First-principles data

Crystal	Symmetry	System	Functional	Remark	Result	lab value
PtCs2H3F3	Fmm2	(110) face, 9.3 Å film	PBEsol	-	calculated band gap Eg 2.5 eV	-
TaZr2C3	P-3m1	(10-10) face, 8.4 Å film	r²SCAN	-	work function 3.6 eV	-
Pt	Fm-3m	-	r²SCAN	-	DOS near EF (about ±0.4 eV) 1.463 states/eV per atom; Hill shear modulus 53.54 GPa; Young's modulus (Voigt–Reuss–Hill average) 150.8 GPa; stiffness matrix element C11 334.8 GPa; stiffness matrix element C12 243.1 GPa; stiffness matrix element C44 59.38 GPa	shear modulus 64 GPa (approximate, depends on sample preparation), Young's modulus 170 GPa (polycrystal, wire), C11 346.7 GPa (fcc, 298 K), C12 251 GPa (cubic, single crystal, 298 K), C44 76.5 GPa (fcc)
HfNbCN	P4/mmm	-	LDA (VWN)	-	DOS near EF (about ±0.2 eV) 0.365 states/eV per atom; average electron speed at the Fermi level 7.748 10⁵ m/s	-
Cd4Zn2Te3S3	C2	-	PET-MAD-S 1.6+D3(BJ) (machine-learned potential)	-	K0 52 GPa	-
P	Cmce	neutral P_{i} defect, 48-atom cell, from the pure elements	r²SCAN	doubtful: it includes the strain energy of another functional's geometry	E_form 3.0 eV	-
ordered PtS0.5Se1.5	P3m1	Br_{Se} defect (site 1 of 3), 1 in 12	LDA	doubtful: it includes the strain energy of another functional's geometry	substitutional energy 0.4 eV	-
Ag2S	P43212	(100) face, 8.9 Å film	LDA	-	calculated band gap Eg 0.8 eV	bulk Ag2S (α): band gap 0.9 eV (bulk, approximate)
Al4HfZrC5	R3m	neutral C vacancy (site 1 of 5), 33-atom cell	PBEsol	-	mean radial displacement of the defect's first coordination shell (positive outward) 0.135 Å; maximum host-atom displacement 0.158 Å	-
BeLiAs	P4/nmm	(100) face, 3.7 Å film	PBE	doubtful: it includes the strain energy of another functional's geometry	surface formation energy 0.5 J/m²	-
Co2Ru	P-3m1	(0001) face, 18.3 Å film	PBE	not the ground state	DOS at the Fermi level 1.347 states/eV per atom; near-EF spin polarization -23.19 %; max. atomic spin moment ms 1.538 μB	-
Ga4PtRhLi2	R-3m	-	PBE	-	DOS near EF (about ±0.4 eV) 0.330 states/eV per atom	-
scheelite-type NaO4I	-	(001) face, 11.4 Å film	PET-OMat-S (machine-learned potential)	-	surface formation energy 0.2 J/m²	-
Ta3NbC4	Cmmm	neutral Ta vacancy (site 1 of 2), 32-atom cell, from the pure elements	PBEsol	-	E_form 4.6 eV	-
PtSnSe4	P21/m	nanosheet, 1 layer	GLLB-SC	-	calculated Eg^dir 1.886 eV	-
In4GaP5	R3m	(11-20) surface, 6.1 Å film	r²SCAN	-	surface formation energy 0.8 J/m²	-
BaCa2PbO	P4/mmm	neutral Ba vacancy, 30-atom cell	PBE	-	mean radial displacement of the defect's first coordination shell (positive outward) 0.019 Å; maximum host-atom displacement 0.596 Å	-
SnSSe	-	nanosheet	LDA	-	VBM depth below vacuum 6.4 eV	-
ordered Ge0.75Si0.25	R3m	(11-20) face, 7.9 Å film, hydrogen-capped	LDA	-	VBM depth below vacuum 4.6 eV	-
AlInO3	R3c	(11-20) face, 5.2 Å film	PBE+D3	doubtful: it includes the strain energy of another functional's geometry	surface formation energy 1.4 J/m²	-
NbTaC	P3m1	-	PBE	-	K0 241 GPa	-
GaB2N2As	Cm	(010) face, 7.5 Å film	PBE+D3(BJ)	-	VBM depth below vacuum 5.0 eV	-
3R-MoSSe	-	-	optB86b-vdW	-	calculated band gap Eg 0.7 eV	MoSSe (P3m1): optical gap 1.78 eV (film, 1 layer, 0 K, photoluminescence of the neutral exciton)
Cu2NiPt	Cm	-	r²SCAN	-	DOS near EF (about ±0.2 eV) 0.750 states/eV per atom; average electron speed at the Fermi level 3.211 10⁵ m/s; max. atomic spin moment ms 0.610 μB	-